DFT (PBE) run on LiRh [#187] finished: volume = 13.4 Å³ per atom
r2SCAN meta-GGA run on LiGdPt2P2 [#164] finished: volume = 16.3 Å³ per atom
r2SCAN+rVV10 run on NaTl2F4 [C2/m] finished: volume = 17.2 Å³ per atom
r2SCAN meta-GGA run on PtIn2 [#225] finished: volume = 21.9 Å³ per atom; vs experiment: volume 21.37 Å³/atom (diffraction)
r2SCAN+rVV10 run on brannerite-type ZnV2O6 finished: volume = 10.8 Å³ per atom; vs experiment: ZnV2O6 (C2): volume 11.07 Å³/atom (diffraction)
r2SCAN meta-GGA run on monoclinic ZnMoO4 finished: volume = 10.9 Å³ per atom; vs experiment: ZnMoO4 (P-1): volume 14.27 Å³/atom (diffraction)
r2SCAN meta-GGA run on Ca2Ir5B2As [#127] finished: volume = 14.1 Å³ per atom
r2SCAN meta-GGA run on Cd2SCl2 [#122] finished: volume = 23.5 Å³ per atom